Computed values

* Ca₃Se₂S in Pm: PET-OMAD-S (machine-learned potential) E_f -1.90 eV atom⁻¹
* Sn₄H₈N₂S₂ in C2/c, under biaxial strain of -1% in the (001) plane: DFT-r2SCAN electron effective mass 0.69 m₀
* Ga₂Al₂PAs₃ in P3m1, uniaxial [0001] strain of +2%: PET-OMAD-S (machine-learned potential) V/N 22.4 Å3/atom
* Co₃Al₂B₂ in Cmmm: MACE-MPA-0 (machine-learned potential) bulk modulus B_0 190 GPa
* ZrSnPtS₆ in P3̄1c: SCAN+rVV10 E_f -0.90 eV atom⁻¹
* Zr₄W in I4/m: DFT-HSE06 D(E) averaged from about 0.2 eV below to about 0.2 eV above E_F 0.922 states/eV per atom, isotropic shear modulus μ (Hill approximation) 37.17 GPa, Hill Young's modulus E_H 98.92 GPa, second-order elastic constant C11 119.4 GPa, second-order elastic constant C12 87.07 GPa, second-order elastic constant C13 66.83 GPa
* SrB2S4 in R-3, +3% biaxial strain in the (0001) plane, other dimensions held: DFT-HSE06 ⟨d_NN⟩ 1.995 Å, shortest center-to-vertex distance in the B coordination polyhedron 1.796 Å, maximum first-shell B–neighbour separation r_max 1.816 Å
* Ti₄Co₃IrP₄ in P4̄3m: RS-DDH computed min. direct gap 1.348 eV, median photon energy of the optical transitions 3.840 eV
* Sc₆MgZnN₂ in R32: PET-OMat-S (machine-learned potential) (remark: doubtful) isotropic shear modulus μ (Hill approximation) 65.93 GPa, Hill Young's modulus E_H 160.2 GPa, second-order elastic constant C11 183.4 GPa, second-order elastic constant C12 50.14 GPa, second-order elastic constant C13 47.33 GPa, second-order elastic constant C33 185.5 GPa
* Sb₄Ta₂O₁₁ in P1̄, (001)-plane biaxial strain: +3%, cell clamped out of plane: r2SCANh computed min. direct gap 3.800 eV
* Zr4HfAlN6 in C2/m: MVS computed bandgap energy 0.00 eV
* NaGaTe₂ in Cccm: DFT-HSE06 computed min. direct gap 1.317 eV
* ZrMoWO8 in Cm, +1.5% uniaxial strain along [010]: DFT (LDA) electron effective mass 0.82 m₀
* UCoGa₅ in P4/mmm: DFT (LDA) V/N 16.0 Å3/atom [experimental value: volume = 17.21 Å³/atom (diffraction)]
* Ba2Sc2O5 in Pbam, at 8 GPa: DFT-PBEsol absorption edge at α = 10 μm⁻¹ 4.399 eV, reflectance (589 nm) 15.28 %, real refractive index (589 nm) 2.284, k at 589 nm 0.000, real refractive index (193 nm) 2.339, k at 193 nm 1.227
* Mo3PtB4 in Pmmm, +1.5% uniaxial strain along [100]: optB88-vdW D(E) averaged from about 0.2 eV below to about 0.2 eV above E_F 0.492 states/eV per atom
* Co2Pt2NiAl in C2/m, -3% uniaxial strain along [001]: DFT-PBEsol maximum first-shell Al–neighbour separation r_max 2.658 Å, mean transverse normal strain 0.873 %
* Ca₂HfBiO₆ in R3: rMS-RPBEl V/N 14.5 Å3/atom
* Cu₈FeCo in Cmmm: DFT-r2SCAN V/N 11.5 Å3/atom
* C₅H₆IN₃O₂ in P2₁2₁2₁: r2SCAN+D4+SOC electron effective mass 5.46 m₀
* Be₂SbN₃ in Cmc2₁: DFT-r2SCAN harmonic average of the effective mass of holes over crystal directions 0.615 m₀
* Mg₂HgZnS₄ in R3m: PET-OMat-S (machine-learned potential) V/N 23.3 Å3/atom
* Bi₂Sb₂Te₃S₃ in Pm: HSE06+D3 computed bandgap energy 0.57 eV
* CoNi3SiGe in P3m1, at 3 GPa: MACE-MPA-0 (machine-learned potential) V/N 11.1 Å3/atom